r2SCAN predicts that LaUBe$_{26}$ in F432, No. 209 has a DOS at E$_{F}$ with SOC of 0.23 per eV per atom. r2SCAN gives GdPtSn in P-62m a net spin moment of 2.40 μB/atom. r2SCAN gives BaPt$_{2}$Si$_{2}$ in C2/m, No. 12 a 5p-projected electron count per Ba site in the occupied bands of 6.0, a mean energy of the filled barium 5p states measured from the Fermi level of -13.87 eV, a 5d-projected electron count per Pt site in the occupied bands of 9.0, a mean energy of the filled platinum 5d states measured from the Fermi level of -4.27 eV, a 3p-projected electron count per Si site in the occupied bands of 3.1 and a mean energy of the filled silicon 3p states measured from the Fermi level of -3.65 eV. r2SCAN predicts that BaAuGe in P2$_{1}$3, No. 198 has a compression modulus of 56 GPa. r2SCAN gives Sc$_{4}$Co$_{3}$In in P4/mmm, No. 123 an electric field gradient (EFG) V$_{zz}$ at indium nuclei of -7.79 ×10²¹ V/m², an EFG asymmetry parameter η at the In site of 0.00, a magnitude of C$_{Q}$(In) of 145 MHz and a highest In NQR frequency of 24.2 MHz. r2SCAN predicts that Ba$_{2}$In$_{7}$Si in P-4m2, No. 115 has an average QTAIM charge of Ba of 1.28 e, an average QTAIM charge of In of -0.27 e and an average QTAIM charge of Si of -0.69 e. r²SCAN+rVV10 predicts that RbBaAsS$_{4}$ in P2$_{1}$/m, No. 11 has a 4p-projected electron count per As site in the occupied bands of 2.8, a 3p-projected electron count per S site in the occupied bands of 4.8 and a VBM-referenced center of mass of the occupied S 3p partial DOS of -1.66 eV. r2SCAN gives CaHgF5 in C2/c a ΔE to next VB (same spin) of 0.18 eV. r2SCAN predicts that TiTa$_{2}$Nb in Fm-3m, No. 225 has a Fermi-level density of states of 1.40 per eV per atom. r2SCAN predicts that Sc$_{5}$TaCo$_{6}$ in Immm, No. 71 has a DOS at E$_{F}$ with SOC of 0.31 per eV per atom and a binding energy per atom relative to free atoms (SOC included) of 4.92 eV/atom. r²SCAN+rVV10 predicts that La4RhAsTe2 in P2/m has a density of 6.60 g/cc. r²SCAN+rVV10 gives C6H6CuN2O4 in C2/c an electron DOS effective mass of 18 m₀, an effective DOS N$_{c}$ (T = 300 K) of 2e+21 cm^-3, an energy separation to the next conduction band of the same spin of 0.00 eV, an effective mass of holes of 8.1 m₀, a hole density-of-states effective mass of 5.3 m₀ and a valence band effective density of states N$_{v}$ at 300 K of 3.1e+20 cm^-3. r2SCAN gives Rb3Na2NpO6 in C2/m an electric field gradient (EFG) V$_{zz}$ at sodium nuclei of 1.05 ×10²¹ V/m², an EFG asymmetry parameter η at the Na site of 0.36, a magnitude of C$_{Q}$(Na) of 2.64 MHz, a highest Na NQR frequency of 1.35 MHz, an electric field gradient (EFG) V$_{zz}$ at neptunium nuclei of 2.92 ×10²¹ V/m² and an EFG asymmetry parameter η at the Np site of 0.35. r2SCAN predicts that BaAg$_{3}$As$_{2}$ in C2/m, No. 12 has an electric field gradient (EFG) V$_{zz}$ at barium nuclei of -1.68 ×10²¹ V/m², an EFG asymmetry parameter η at the Ba site of 0.94, a magnitude of C$_{Q}$(Ba) of 9.57 MHz and a highest Ba NQR frequency of 5.44 MHz. r²SCAN+rVV10 gives Cs2KYBr6 in P21/c an average Bader volume of Cs of 40.8 Å³, an average Bader volume of K of 20.5 Å³, an average Bader volume of Y of 14.6 Å³ and an average Bader volume of Br of 44.2 Å³. r2SCAN predicts that Li$_{2}$AgTiF$_{8}$ in Cmmm, No. 65 has an average electron effective mass of 15.00 m₀. r2SCAN gives Mg2Ni in I4/mcm a Fermi-level density of states of 0.32 per eV per atom. r2SCAN gives InRhSbO$_{6}$ in P-31c, No. 163 a μ_Rh of 0.47 Bohr magnetons and a μ_O of 0.07 Bohr magnetons. HSE06 gives trilithium tantalate in C2/m, No. 12 a computed energy gap of 4.20 eV. Experiment gives Li3TaO4 (alloy, Fm-3m) a band gap of 4.65 eV. r2SCAN gives Mg$_{8}$Au$_{6}$Al in R-3, No. 148 (remark: metallic, and in good metals electrons carry most of the heat) a bulk-to-shear modulus ratio of 2.21, a speed of sound (longitudinal) of 3.97 km s⁻¹, a transverse elastic wave velocity v$_{t}$ of 2.11 km s⁻¹, an average speed of sound of 2.36 km s⁻¹, a Debye characteristic temperature of 260 K and a minimum phonon thermal conductivity of 0.63 W/m-K. r²SCAN with spin–orbit coupling gives KNaHgTe$_{2}$ in I-4m2, No. 119 a spin splitting ΔE$_{VB}$ of 5 meV, a VB spin-splitting coefficient α of 0.17 eV Å, a magnitude of the conduction-band spin splitting of 10 meV and a conduction-band spin-splitting constant α of 0.38 eV Å. r2SCAN gives BaSbO$_{3}$ in R-3, No. 148 an energy separation between the two highest valence bands of 2.14 eV. r²SCAN+rVV10 gives C$_{11}$H$_{10}$CuN$_{4}$O$_{5}$ in P-1, No. 2 a 3d-projected electron count per Cu site in the occupied bands of 9.3, a VBM-referenced center of mass of the occupied Cu 3d partial DOS of -1.94 eV, a 2p-projected electron count per C site in the occupied bands of 2.4, a VBM-referenced center of mass of the occupied C 2p partial DOS of -5.57 eV, a 2p-projected electron count per O site in the occupied bands of 4.8 and a VBM-referenced center of mass of the occupied O 2p partial DOS of -3.62 eV. r2SCAN predicts that HfVIr in Imma, No. 74 has an interband ε$_{2}$ at 3 eV of 20 and an interband ε$_{2}$ at 5 eV of 11.